DFT results

rhombohedral Ni₂AlCo (space group R3m) by PBEsol => density of electronic states g(E) within roughly 0.2 eV on either side of the Fermi level 1.231 states/eV per atom, Fermi velocity averaged over the Fermi surface 2.142 10⁵ m/s, spin polarization ratio near the Fermi energy -49.57 %, maximum spin magnetic moment on a single atom 1.342 μ_B
tetragonal Ni₂ThGe₂ (space group I4/mmm), -0.75% (001) biaxial strain by AM05 => density of electronic states g(E) within roughly 0.2 eV on either side of the Fermi level 0.577 states/eV per atom, strain energy E_s 1.311 meV per atom, average in-plane stress (σ_xx + σ_yy)/2 (tensile > 0) -1.679 GPa
TiN (space group Fm-3m), on the lattice of HfN by PBEsol => density of electronic states g(E) within roughly 0.2 eV on either side of the Fermi level 0.540 states/eV per atom, Fermi velocity averaged over the Fermi surface 5.832 10⁵ m/s
rhombohedral GeSi₅C₂ (space group R3m) by PBEsol => density of electronic states g(E) within roughly 0.2 eV on either side of the Fermi level 0.249 states/eV per atom
PtCuIr (space group F-43m) by PBEsol => density of electronic states g(E) within roughly 0.2 eV on either side of the Fermi level 1.814 states/eV per atom, Fermi velocity averaged over the Fermi surface 2.405 10⁵ m/s
trigonal In₃Ni₂ (space group P3̄m1), under an applied pressure of 8 GPa by PBE => density of electronic states g(E) within roughly 0.2 eV on either side of the Fermi level 0.310 states/eV per atom
rhombohedral Co₃RuSi₄ (space group R3) by PBEsol => density of electronic states g(E) within roughly 0.2 eV on either side of the Fermi level 0.712 states/eV per atom, spin polarization ratio near the Fermi energy -15.77 %, maximum spin magnetic moment on a single atom 0.118 μ_B
cubic Zn₂LiAu (space group Fm3̄m) by vdW-DF-cx => density of electronic states g(E) within roughly 0.2 eV on either side of the Fermi level 0.252 states/eV per atom, Fermi velocity averaged over the Fermi surface 12.64 10⁵ m/s, isotropic shear modulus μ (Hill approximation) 26.12 GPa, modulus of elasticity (Hill average) 71.63 GPa, elastic stiffness coefficient c11 98.46 GPa, elastic stiffness coefficient c12 89.65 GPa
NiSbTe4 (space group P2/m), +0.8% biaxial strain in the (010) plane by PBEsol => density of electronic states g(E) within roughly 0.2 eV on either side of the Fermi level 0.595 states/eV per atom
trigonal TaSi₄C₃Ge₂ (space group P3m1) by LDA => density of electronic states g(E) within roughly 0.2 eV on either side of the Fermi level 0.377 states/eV per atom
VTaSiN (space group R3m), at 1.5 GPa by SCAN => density of electronic states g(E) within roughly 0.2 eV on either side of the Fermi level 0.893 states/eV per atom, Fermi velocity averaged over the Fermi surface 3.004 10⁵ m/s
PdNiSi2 (space group P21/m), +1% biaxial strain in the (001) plane by PBEsol => density of electronic states g(E) within roughly 0.2 eV on either side of the Fermi level 0.310 states/eV per atom, strain energy E_s 1.699 meV per atom, average in-plane stress (σ_xx + σ_yy)/2 (tensile > 0) 2.220 GPa
cubic W₃Nb (space group Pm3̄m) by PBE => density of electronic states g(E) within roughly 0.2 eV on either side of the Fermi level 1.476 states/eV per atom, Fermi velocity averaged over the Fermi surface 3.424 10⁵ m/s
rhombohedral Zn₂SeTe (space group R3̄m) by r²SCAN => density of electronic states g(E) within roughly 0.2 eV on either side of the Fermi level 0.272 states/eV per atom, Fermi velocity averaged over the Fermi surface 5.826 10⁵ m/s
trigonal Pt₃TeSe₅ (space group P3m1), +1.6% (0001) biaxial strain by r2SCAN+D3(BJ) (remark: doubtful) => density of electronic states g(E) within roughly 0.2 eV on either side of the Fermi level 0.320 states/eV per atom
hexagonal LaSb₂As₃ (space group P6̄m2), +1.5% (101̄0) biaxial strain by revPBE (remark: doubtful) => density of electronic states g(E) within roughly 0.2 eV on either side of the Fermi level 0.341 states/eV per atom
ZnGeAl (space group P4mm) by revTPSS => density of electronic states g(E) within roughly 0.2 eV on either side of the Fermi level 0.378 states/eV per atom, Fermi velocity averaged over the Fermi surface 10.19 10⁵ m/s
cubic AlRu (space group P2₁3), in the unit cell of RuSi by LDA => density of electronic states g(E) within roughly 0.2 eV on either side of the Fermi level 0.678 states/eV per atom, isotropic shear modulus μ (Hill approximation) 98.89 GPa, modulus of elasticity (Hill average) 264.7 GPa, elastic stiffness coefficient c11 380.5 GPa, elastic stiffness coefficient c12 218.7 GPa, elastic stiffness coefficient c44 113.1 GPa; vs experiment: unstrained AlRu (Pm-3m): shear modulus 106 GPa (polycrystal, experimental column of Table 8); unstrained AlRu (B2, Pm-3m): Young's modulus 267 GPa
hexagonal WP (space group P6̄m2) by PBE => density of electronic states g(E) within roughly 0.2 eV on either side of the Fermi level 0.399 states/eV per atom, Fermi velocity averaged over the Fermi surface 6.586 10⁵ m/s
hexagonal FeTe (space group P6₃/mmc), +0.5% [0001] uniaxial strain by LDA => density of electronic states g(E) within roughly 0.2 eV on either side of the Fermi level 1.003 states/eV per atom, Fermi velocity averaged over the Fermi surface 2.743 10⁵ m/s, spin polarization ratio near the Fermi energy -38.94 %, maximum spin magnetic moment on a single atom 2.037 μ_B; vs experiment: unstrained FeTe (P4/nmm): ordered moment 2 μB (for Fe)
C15 Zn₂Zr (space group Fd3̄m), -2% [001] uniaxial strain by PBE => density of electronic states g(E) within roughly 0.2 eV on either side of the Fermi level 1.214 states/eV per atom
trigonal GeSi₄C (space group P3m1), ε_biax = +2% in the (0001) plane, all other strains zero by PBEsol => density of electronic states g(E) within roughly 0.2 eV on either side of the Fermi level 0.120 states/eV per atom, average in-plane stress (σ_xx + σ_yy)/2 (tensile > 0) 3.975 GPa
monoclinic NiCoGeSi (space group P2₁/m), +0.75% [001] uniaxial strain by PBE => density of electronic states g(E) within roughly 0.2 eV on either side of the Fermi level 0.417 states/eV per atom
B2 WMo (space group Pm-3m) by rSCAN => density of electronic states g(E) within roughly 0.2 eV on either side of the Fermi level 0.498 states/eV per atom, Fermi velocity averaged over the Fermi surface 6.549 10⁵ m/s
tetragonal Ta₃Ga₂ (space group P4/mbm), in the unit cell of Be₂Ta₃ by PBEsol => density of electronic states g(E) within roughly 0.2 eV on either side of the Fermi level 0.283 states/eV per atom
fcc Sn by PBE+D3(BJ) => density of electronic states g(E) within roughly 0.2 eV on either side of the Fermi level 0.530 states/eV per atom, Fermi velocity averaged over the Fermi surface 15.07 10⁵ m/s, isotropic shear modulus μ (Hill approximation) 6.85 GPa, modulus of elasticity (Hill average) 19.66 GPa, elastic stiffness coefficient c11 52.40 GPa, elastic stiffness coefficient c12 50.46 GPa; vs experiment: Sn (tetragonal (white tin), I41/amd): Young's modulus 53 GPa; Sn (tetragonal, I41/amd): shear modulus 20.38 GPa (polycrystal)
nickeline (NiAs) (space group P6₃/mmc), in the unit cell of MnAs by PBEsol => density of electronic states g(E) within roughly 0.2 eV on either side of the Fermi level 0.556 states/eV per atom, Fermi velocity averaged over the Fermi surface 5.710 10⁵ m/s, maximum spin magnetic moment on a single atom 0.000 μ_B
Fe2C (space group Pnnm), +3% biaxial strain in the (100) plane, other dimensions held by PBEsol => density of electronic states g(E) within roughly 0.2 eV on either side of the Fermi level 0.827 states/eV per atom, spin polarization ratio near the Fermi energy -55.04 %, maximum spin magnetic moment on a single atom 1.733 μ_B, average in-plane stress (σ_xx + σ_yy)/2 (tensile > 0) 14.01 GPa
fcc Ag by RPBE (remark: doubtful) => density of electronic states g(E) within roughly 0.2 eV on either side of the Fermi level 0.276 states/eV per atom
tetragonal AlGa₃Eu (space group I4mm), +2.4% [001] uniaxial strain by PBE (remark: doubtful) => density of electronic states g(E) within roughly 0.2 eV on either side of the Fermi level 0.373 states/eV per atom, spin polarization ratio near the Fermi energy 42.79 %
rhombohedral NdLaH₆ (space group R3̄m), -3% [112̄0] uniaxial strain by LDA (remark: doubtful) => density of electronic states g(E) within roughly 0.2 eV on either side of the Fermi level 0.804 states/eV per atom, spin polarization ratio near the Fermi energy 96.90 %
tetragonal MoWTa (space group I4mm) by SCAN => density of electronic states g(E) within roughly 0.2 eV on either side of the Fermi level 0.365 states/eV per atom, Fermi velocity averaged over the Fermi surface 8.650 10⁵ m/s